Calculations on rutile GeO2 (P4_2/mnm) with rSCAN (remark: doubtful: it includes the strain energy of another functional's geometry) yield an enthalpy of formation of -1.8 eV atom⁻¹. In the lab, it shows a formation enthalpy of -580.1 kJ/mol (298.15 K). Calculations on hexagonal Ag2MgPb (P6_3/mmc) with LAK yield an enthalpy of formation of 0.2 eV atom⁻¹. Calculations on tetragonal Co4NiGe10 (I4/mmm) with PBEsol yield an enthalpy of formation of -0.2 eV atom⁻¹. Calculations on trigonal PbCd2S2Se (P3m1) with PBEsol yield an enthalpy of formation of -0.5 eV atom⁻¹.